| crystal | symmetry | system | functional | remark | result | experiment |
|---|---|---|---|---|---|---|
| InGa3Se2S2 | P3m1 | - | PBE+D3(BJ) | - | cell length a 3.749 Å; lattice parameter c 15.77 Å | - |
| CdHg₂S₃ (11-20) | P3m1, #156 | 8.3 Å film | PBE | - | CBM depth below vacuum 4.62 eV | - |
| Ti₂NbN₃ (001) | Immm, #71 | 4.5 Å film | PBEsol | - | electron work function 3.45 eV | - |
| TaWMo₂N₄ | P3m1, #156 | neutral V(N) (next to 1 Mo and 3 W), 32-atom cell | PBEsol | - | average outward breathing displacement of the defect's nearest neighbours -0.068 Å; largest displacement of a host atom 0.118 Å | - |
| ordered W₀.₅Mo₀.₅N (11-20) | P3m1, #156 | 4.2 Å film | SevenNet-l3i5 (machine-learned potential) | - | γ_surf 1.88 J/m^2 | - |
| ordered Mg₀.₅Zn₀.₅La₂O₄ | Cmmm, #65 | - | PBE+D3(BJ) | doubtful: it includes the strain energy of another functional's geometry | mixing energy relative to MgLa₂O₄ and ZnLa₂O₄ in the I4/mmm structure 1.407 meV atom⁻¹ | - |
| gamma-Ge3N4 | Fd-3m | neutral Ge vacancy (4-fold site), 28-atom cell, N-rich | PBEsol | - | E_f 7.97 eV | - |
| MoOS | F-43m, #216 | - | PBE | - | cell length a 5.527 Å; ρ 5.664 g/cm³; mean nearest-neighbour distance 2.393 Å; shortest interatomic contact 2.393 Å | - |
| chalcopyrite magnesium germanium phosphide | - | - | MACE-MPA-0+D3(BJ) (machine-learned potential) | - | average volume per atom 21.6 Å3/atom | - |
| Li2In2Ta3NbN8 | C222 | - | PBE | doubtful: the average over energy may be far from the value at the Fermi level itself, and can even change the other way | density of states within about 0.4 eV of the Fermi energy 0.265 states/eV per atom | - |
| NbVCO (11-20) | R3m, #160 | 4.6 Å film | r2SCAN | - | γ_surf 2.57 J/m^2 | - |
| ordered Ga₀.₇₅Al₀.₂₅As | Amm2, #38 | Si(As) (next to 1 Al and 3 Ga), 6.25% Si | PBE | - | cell length a 4.070 Å; b 8.156 Å; lattice parameter c 11.50 Å; average distance from the dopant site to its 4 nearest neighbors 2.430 Å; ΔV_atom/V_atom -0.104 % | - |
| Au₃CuIn₂ | - | slab model of the (110) surface, about 8 Å thick, with Al for the outermost In | r²SCAN+SOC | doubtful | density of states within about 0.2 eV of the Fermi energy 0.329 states/eV per atom | - |
| SbBN₂ | P-3m1, #164 | neutral V(Sb), 32-atom cell | PBE0 | doubtful: the moment doesn't fit the electron count, so bands are partly filled on this k-mesh | calculated HOMO-LUMO energy gap ΔEHL 0.000 eV; M_tot per cell 2.5 μB; largest atomic spin magnetic moment 0.637 μB | - |
| Hf2Nb2C2PN | I4/mmm | - | PET-OMat-S (machine-learned potential) | doubtful: the cell and its end members may not have kept one structure | mixing energy relative to HfNbCN and HfNbCP in the P4/mmm structure 44.19 meV atom⁻¹ | - |
| Ga₂S₂Se | Cc, #9 | - | GW (G0W0@PBEsol) | - | calculated bandgap 2.14 eV | - |
| LaIn3 | Pm-3m | Sb substituting for In, 16.7% Sb | rSCAN | - | density of states within about 0.4 eV of the Fermi energy 0.522 states/eV per atom | - |
| Ga₂AlN₃ | P3m1, #156 | Sn(Al) (site 2 of 2), 16.7% Sn | PBE | - | calculated maximum gap around the Fermi energy 1.685 eV; calculated HOMO-LUMO energy gap ΔEHL 0.000 eV | Ga2AlN3 (alloy, P63mc): band gap = 4.09 eV (film, photoluminescence peak) |
| barium hydride chloride (BaHCl) | P4/nmm, #129 | neutral Hᵢ, 24-atom cell, from the pure elements | SevenNet-l3i5 (machine-learned potential) | - | E_f 0.94 eV | - |
| ordered Sn₀.₅₆₂₅Si₀.₄₃₇₅ | Cmm2, #35 | B(Si) (site 4 of 4), 14.3% B | r2SCAN | - | density of states within about 0.4 eV of the Fermi energy 0.144 states/eV per atom | - |
| MoRu (110) | Pm-3m, #221 | 13.2 Å film | PBEsol | doubtful: it includes the strain energy of another functional's geometry | γ_surf 1.66 J/m^2 | - |
| Be₅Fe₂Al₄ | C2/m, #12 | Zn(Be) (site 3 of 3), 1 in 15 | PET-MAD-S 1.6 (machine-learned potential) | - | ΔE_sub 0.75 eV | - |
| ordered GeSb₂Se₀.₅Te₃.₅ | P1, #1 | - | r²SCAN+rVV10 | - | cell length a 4.214 Å; b 7.288 Å; lattice parameter c 14.12 Å | - |
| Sb₂SSeI₂ | Pmn2₁, #31 | neutral V(S), 24-atom cell, from the pure elements | PBE+D3(BJ) | - | E_f 1.58 eV | - |
| Si₂CGe | P3m1, #156 | - | PBE | - | density of states within about 0.4 eV of the Fermi energy 0.139 states/eV per atom | - |
| AlBN₂ | Cm, #8 | neutral V(B) (site 1 of 3), 36-atom cell | PBE+D3(BJ) | doubtful | M_tot per cell 3 μB | - |
| zirconium disulfide (ZrS₂) | P-3m1, #164 | nanosheet, 2 layers | HSE06@PBE | - | ionisation energy 6.92 eV | ZrS2 (P-3m1): ionisation energy = 6.9 eV (single crystal, (001) face, photoemission threshold) |
| stishovite (silica) | - | (001) surface plane, 5.4 Å film | HSE06@PBE | - | calculated bandgap 6.15 eV | bulk SiO2 (P42/mnm): optical gap = 8.75 eV (single crystal, 290 K, optical absorption threshold) |
| tantalum arsenide (TaAs) | I4₁md, #109 | (100) surface plane, 6.9 Å film | PET-OMat-S (machine-learned potential) | - | γ_surf 2.18 J/m^2 | - |
| sphalerite zinc telluride (110) | - | 13.1 Å film | PBEsol | - | CBM depth below vacuum 3.54 eV | ZnTe (F-43m): electron affinity = 3.5 eV (300 K) |
| C₃Si₅ (11-20) | R3m, #160 | 6.4 Å film | WC | - | density of states within about 0.2 eV of the Fermi energy 0.236 states/eV per atom | - |
| CdSnSb₂ | P3m1, #156 | - | PBEsol | - | average volume per atom 34.4 Å3/atom | - |